{"formula": "Al5P3As2", "sg": "Cm", "xc": "DFT (PBEsol)", "mass density [g/cm^3]": 2.930, "average nearest-neighbor distance [Å]": 2.385, "a-axis length [Å]": 13.02, "b-axis length [Å]": 3.930, "unit-cell parameter c [Å]": 9.616, "β angle of the conventional unit cell [°]": 119.5}
{"formula": "Hf4PtZn", "sg": "C2/m", "case": "on the lattice of Hf4PtCd", "xc": "TPSS", "density of states N(E) averaged over approximately EF ± 0.2 eV [states/eV per atom]": 0.643}
{"formula": "In₂Ga₂P₃Sb", "sg": "#38", "xc": "DFT (PBE)", "a-axis length [Å]": 4.183, "b-axis length [Å]": 8.320, "unit-cell parameter c [Å]": 11.91, "mass density [g/cm^3]": 4.678, "average nearest-neighbor distance [Å]": 2.497, "smallest first-neighbour distance of phosphorus [Å]": 2.408}
{"formula": "Sr₂Ta₂O₇", "sg": "#227", "xc": "RPBE", "theoretical direct gap Eg,dir [eV]": 1.726, "lab value": "Sr2Ta2O7 (Cmcm): band gap = 4.5 eV"}
{"formula": "Co2AgTi", "sg": "P-6m2", "xc": "optB88-vdW", "remark": "doubtful: it includes the strain energy of another functional's geometry", "heat of formation [eV per atom]": 0.14}
{"formula": "Li₅Fe₂Ni₃O₁₀", "sg": "#2", "xc": "PBE+U", "average volume per atom [A^3/atom]": 9.0}
{"formula": "Na4CuPdF8", "sg": "P-1", "case": "+1.6% biaxial strain in the (100) plane", "xc": "r2SCAN meta-GGA", "average volume per atom [A^3/atom]": 12.7}
{"formula": "KAsCO", "sg": "#160", "xc": "DFT (PBEsol)", "heat of formation [eV per atom]": -0.45}
{"formula": "Au4InAgSn6", "sg": "P3m1", "xc": "DFT (PBEsol)", "average volume per atom [A^3/atom]": 23.5}
{"formula": "ordered Hf₀.₅Zr₀.₅S₂", "case": "atomically thin sheet", "xc": "DFT (PBEsol)", "theoretical band gap [eV]": 1.07}
{"formula": "Zn₂PBr", "case": "atomically thin sheet", "xc": "r2SCAN meta-GGA", "remark": "doubtful", "ionization energy [eV]": 4.14}
{"formula": "Mn3Fe2Ni", "sg": "Pmm2", "xc": "MACE-MPA-0 (machine-learned potential)", "bulk modulus K [GPa]": 135}
{"formula": "MgV₂O₄", "sg": "#63", "xc": "DFT (PBE)", "net magnetization [μ_B/atom]": 0.47}
{"formula": "BaSrMn₂O₆", "sg": "#123", "xc": "DFT (PBEsol)", "remark": "not the ground state", "N(EF) [states/eV per atom]": 0.343, "spin polarisation of the electronic states near the Fermi level [%]": 99.99, "maximum spin magnetic moment on a single atom [μB]": 2.648}
{"formula": "Li₄AgCuBi₂", "sg": "#160", "xc": "DFT (PBE)", "average volume per atom [A^3/atom]": 18.7}
{"formula": "ordered Sn₀.₅Si₀.₅C", "sg": "#156", "xc": "DFT (PBE)", "a-axis length [Å]": 3.347, "unit-cell parameter c [Å]": 11.04, "mass density [g/cm^3]": 5.300, "average nearest-neighbor distance [Å]": 1.985}
{"formula": "WMoO6", "sg": "P4/mmm", "xc": "SevenNet-0 (machine-learned potential)", "modulus of rigidity (Hill average) [GPa]": 109.8, "Hill-averaged Young's modulus [GPa]": 281.6, "elastic stiffness c11 [GPa]": 559.6, "elastic stiffness c12 [GPa]": 46.54, "elastic stiffness c13 [GPa]": 43.71, "elastic stiffness c33 [GPa]": 552.3}
{"formula": "MoN", "sg": "#194", "case": "-0.8% uniaxial strain along [11-20]", "xc": "SevenNet-0 (machine-learned potential)", "average volume per atom [A^3/atom]": 10.2, "lab value": "unstrained MoN (P63mc): volume = 10.01 Å³/atom (diffraction)"}
{"formula": "ordered Ga₀.₅Al₀.₅N", "sg": "#8", "case": "-1% biaxial strain in the (010) plane", "xc": "HSE06@PBE", "theoretical direct gap Eg,dir [eV]": 4.124}
{"formula": "LaBiAl₂O₆", "sg": "#132", "xc": "DFT (PBEsol)", "remark": "doubtful: it includes the strain energy of another functional's geometry", "heat of formation [eV per atom]": -2.82}
{"formula": "Mn₃TeO₆", "sg": "#148", "xc": "DFT (PBE)", "remark": "not the ground state", "average volume per atom [A^3/atom]": 12.5, "lab value": "volume = 12.11 Å³/atom (293 K, diffraction)"}
{"formula": "AlBN₂", "sg": "#156", "xc": "PET-OMAD-S (machine-learned potential)", "bulk modulus K [GPa]": 248}
{"formula": "ordered Ge₀.₂₅Si₀.₇₅", "sg": "#160", "case": "-3% biaxial strain in the (0001) plane", "xc": "PET-OMat-S (machine-learned potential)", "remark": "without LO-TO splitting", "highest-frequency Γ mode without LO–TO splitting [cm⁻¹]": 512, "lab value": "Ge0.25Si0.75 (diamond-type random alloy, Fd-3m): highest zone-centre phonon = 502 cm⁻¹ (film, 300 K, Raman scattering)"}
{"formula": "fluorite-type SnO₂", "xc": "r2SCAN meta-GGA", "mass density [g/cm^3]": 7.648, "average nearest-neighbor distance [Å]": 2.199, "a-axis length [Å]": 5.077, "d_min(Sn–any atom) [Å]": 2.199, "lab value": "SnO2 (P42/mnm): density = 7 g/cm³ (288 to 298 K)"}
{"formula": "Mn₃GaN", "sg": "#221", "xc": "RPBE", "net magnetization [μ_B/atom]": 0.66}
{"formula": "La₂RuAlO₆", "sg": "#123", "xc": "revPBE", "remark": "doubtful", "maximum spin magnetic moment on a single atom [μB]": 0.489}
{"formula": "YAlO3", "sg": "R32", "case": "-2% uniaxial strain along [0001]", "xc": "DFT (PBE)", "theoretical band gap [eV]": 4.12}
{"formula": "CoBr₂", "case": "atomically thin sheet, on the lattice of CoCl2", "xc": "HSE06 hybrid DFT", "net magnetization [μ_B/atom]": 1.00}
{"formula": "CaTiO₃", "sg": "#99", "case": "on the lattice of PbTiO3", "xc": "GW (G₀W₀@LDA)", "theoretical band gap [eV]": 4.29, "lab value": "unstrained CaTiO3 (perovskite, Pnma): band gap = 3.49 eV (commercial sample)"}
{"formula": "CrCl₃", "case": "atomically thin sheet", "xc": "PW91", "maximum spin magnetic moment on a single atom [μB]": 2.725}
{"formula": "MnIrNiIn", "sg": "#216", "xc": "revTPSS", "net magnetization [μ_B/atom]": 1.16}
{"formula": "MgCuCl₄", "case": "atomically thin sheet", "xc": "SevenNet-0 (machine-learned potential)", "remark": "without LO-TO splitting", "highest-frequency Γ mode without LO–TO splitting [cm⁻¹]": 268}